Calculated properties

| formula | symmetry | case | observed | method | calculated band-gap energy [eV] |
|---|---|---|---|---|---|
| CoNi$_{2}$Ga$_{3}$ | P4/mmm, #123 | - | - | OFR2 | 0.00 |
| orthorhombic Pt4VMnTi2 | Cmmm, #65 | - | - | PBEsol+DMFT | 0.00 |
| AlB2-type ScB$_{2}$ | P6/mmm, #191 | +3% strain applied along the [0001] axis | unstrained ScB2 (P6/mmm): band gap = 0 eV (a metal, no gap) | PBEsol | 0.00 |
| ZnS | P3m1, #156 | -1.5% (10$\bar{1}$0) biaxial strain, out-of-plane dimension fixed | unstrained ZnS (phase not stated): band gap = 3.6 eV (300 K) | PBEsol+D3(BJ) | 2.07 |
| CaMgPd$_{2}$Si$_{2}$ | P$\bar{3}$m1, #164 | lattice parameters set to CaMgPd$_{2}$Ga$_{2}$ values | - | PBEsol | 0.00 |
| HfRhCuAl | F$\bar{4}$3m, #216 | - | - | HSE06 | 0.00 |
| Al$_{3}$As$_{2}$Sb | I$\bar{4}$m2, #119 | ε$_{biax}$ = +2.25% in the (110) plane | - | HSE06 | 1.58 |
| Ta$_{4}$Mo$_{3}$ | P6/mmm, #191 | - | - | rSCAN | 0.00 |
| Ti4O5 | I4/m | - | - | TM | 0.00 |
| Sr$_{2}$CaO$_{3}$ | P$\bar{3}$m1, #164 | ε$_{biax}$ = -0.5% in the (0001) plane | - | GW (G0W0 from HSE06) | 5.71 |
| Mg$_{3}$ZnGe$_{2}$O$_{8}$ | R$\bar{3}$m, #166 | - | - | r2SCAN+D3(BJ) | 3.18 |
| hexagonal MoTe$_{2}$ | - | -1% strain applied along the [11$\bar{2}$0] axis | unstrained MoTe2 (2H, P63/mmc): band gap = 0.88 eV (300 K, infrared measurement at ambient conditions) | RS-DDH | 1.05 |
| CuAg$_{2}$Al$_{3}$S$_{6}$ | C2, #5 | - | - | HSE06 | 2.61 |
| PdPt$_{2}$Sb$_{2}$ | R$\bar{3}$m, #166 | - | - | HSE06 | 0.00 |
| NbAl$_{5}$ | P6$_{3}$22, #182 | - | - | HSE06 | 0.00 |
| zincblende SiGe | - | - | Si0.5Ge0.5 (alloy, amorphous): optical gap = 1.45 eV (film, hydrogenated a-Si,Ge:H, about 50 at.% Ge, glow discharge, Tauc plot) | DD-RSH-CAM | 1.01 |
| Sc3Ru2In3 | P-62m | - | - | HSE06 | 0.00 |
| AgAlSe$_{2}$ | P$\bar{4}$m2, #115 | - | AgAlSe2 (I-42d): band gap = 2.55 eV | MS2 | 1.20 |
| Rb$_{2}$NaAgTiSe$_{4}$ | C222, #21 | - | - | r2SCAN | 1.69 |
| Mg$_{3}$Pb$_{4}$S$_{7}$ | R$\bar{3}$m, #166 | +1.5% strain applied along the [0001] axis | - | HSE06 | 0.32 |
| Na2AsF5 | I4mm | - | - | QSGW | 9.72 |
| Ga$_{3}$AlAs$_{2}$P$_{2}$ | Pmm2, #25 | - | - | HSE06 | 1.91 |
| Bi$_{2}$In$_{2}$S$_{5}$O | P1, #1 | - | - | evGW0@r2SCAN | 2.05 |
| InGaZnO$_{4}$ | R3m, #160 | under 2.5 GPa | InGaZnO4 (R-3m) at ambient pressure: band gap = 3.5 eV (single crystal) | DD-r2SCANH | 4.11 |